{"formula": "Ag2CO3", "sg": "C2/m", "case": "at 2.5 GPa", "xc": "HSE06@PBE", "calculated smallest direct gap [eV]": 1.951}
{"formula": "ordered W0.2Mo0.8", "sg": "Fmmm", "xc": "PBE", "density of states within about 0.2 eV of the Fermi level [states/eV per atom]": 0.603}
{"formula": "Nb3VC2", "sg": "P3m1", "xc": "HSE06", "calculated band gap [eV]": 0.00}
{"formula": "Co2AlO4", "sg": "Fd-3m", "xc": "r²SCAN", "volume [Å³/atom]": 9.8}
{"formula": "ordered W0.5Mo0.5S2", "sg": "P-6m2", "case": "+3% biaxial strain in the (0001) plane", "xc": "PBE+D3(BJ)", "lowest optical phonon at the zone centre (negative if imaginary) [cm⁻¹]": 29.91}
{"formula": "ordered Si0.5Sn0.5", "sg": "P63mc", "xc": "r²SCAN", "longitudinal speed of sound in a polycrystal [km/s]": 5.175, "transverse speed of sound in a polycrystal [km/s]": 3.074, "elastic Debye temperature [K]": 337.0}
{"formula": "AuAg2PdIn", "sg": "R3m", "xc": "r²SCAN", "volume [Å³/atom]": 17.9}
{"formula": "NbWS4", "sg": "P-6m2", "case": "+1% biaxial strain in the (0001) plane, other dimensions held", "xc": "PBE+D3(BJ)", "lowest optical phonon at the zone centre (negative if imaginary) [cm⁻¹]": 26.48}
{"formula": "Ni4TiSiO8", "sg": "F-43m", "case": "-0.8% uniaxial strain along [001]", "xc": "rigid-ion Morse (force field)", "energy relative to the unstrained cell [meV/atom]": 0.368, "uniaxial stress, positive in tension [GPa]": -1.470}
{"formula": "GdYPt2Sn2", "sg": "R3m", "xc": "HSE06", "magnetic moment [μB/atom]": 1.32}
{"formula": "In2GaP3", "sg": "Imm2", "xc": "WC", "calculated band gap [eV]": 0.79}
{"formula": "Si3Ge2Sn", "sg": "P3m1", "xc": "PET-MAD-S 1.6 (machine-learned potential)", "lowest optical phonon at the zone centre (negative if imaginary) [cm⁻¹]": 37.64}
{"formula": "willemite-II Si3N4", "case": "at 20 GPa", "xc": "PBEsol+D3(BJ)", "volume [Å³/atom]": 8.9, "lab value": "Si3N4 (P63/m) at ambient pressure: volume 10.40 Å³/atom (295 K, diffraction)"}
{"formula": "Zr4AlN3", "sg": "P63/mmc", "case": "at 7.5 GPa", "xc": "LDA", "volume [Å³/atom]": 13.3}
{"formula": "MgHfTa2O8", "sg": "C2", "xc": "SevenNet-l3i5 (machine-learned potential)", "lowest optical phonon at the zone centre (negative if imaginary) [cm⁻¹]": 71.66}
{"formula": "ordered GaSe0.875S0.125", "sg": "P3m1", "case": "-1.2% biaxial strain in the (0001) plane", "xc": "TASK", "calculated band gap [eV]": 2.12}
{"formula": "Ca2In2O5", "sg": "I4/mmm", "xc": "r²SCAN", "volume [Å³/atom]": 15.1}
{"formula": "ZrPtS4", "case": "sheet, +2% uniaxial strain in its plane, at right angles to a shortest lattice vector", "xc": "GFN1-xTB (tight binding)", "energy relative to the unstrained cell [meV/atom]": 1.582, "uniaxial stress, positive in tension [N/m]": 0.705}
{"formula": "rhombohedral BaTiO3", "case": "+1.6% uniaxial strain along [0001]", "xc": "GLLB-SC", "calculated band gap [eV]": 4.54, "lab value": "unstrained BaTiO3 (P4mm): band gap 3.1 eV (single crystal)"}
{"formula": "ordered In0.75Ga0.25Se", "sg": "P3m1", "case": "-0.5% uniaxial strain along [0001]", "xc": "PBE+D3", "electron effective mass [m_e]": 0.07}
{"formula": "Ge6SSe2Te3", "sg": "C2/m", "case": "at 3 GPa", "xc": "PBE", "lattice constant a [Å]": 7.000, "lattice constant b [Å]": 12.12, "lattice constant c [Å]": 6.965, "density [g/cm³]": 6.016, "mean distance to the nearest neighbour [Å]": 2.791, "shortest distance from Se to its first shell of neighbours [Å]": 2.795}
{"formula": "Ti5MoN6", "sg": "C2/m", "case": "-1.2% uniaxial strain along [001]", "xc": "r²SCAN", "lattice constant a [Å]": 9.534, "lattice constant b [Å]": 4.261, "lattice constant c [Å]": 5.948, "density [g/cm³]": 6.067, "mean distance to the nearest neighbour [Å]": 2.093, "shortest distance from Mo to its first shell of neighbours [Å]": 2.131}
{"formula": "W3AlC2", "sg": "P63/mmc", "xc": "PBE", "density [g/cm³]": 13.22, "mean distance to the nearest neighbour [Å]": 2.246, "lattice constant a [Å]": 3.060, "lattice constant c [Å]": 18.66, "mean distance from the W site to its first shell of neighbours [Å]": 2.154}
{"formula": "ε-Ag3Sn", "case": "+0.8% biaxial strain in the (010) plane", "xc": "PBE+SOC", "density of states within about 0.2 eV of the Fermi level [states/eV per atom]": 0.283}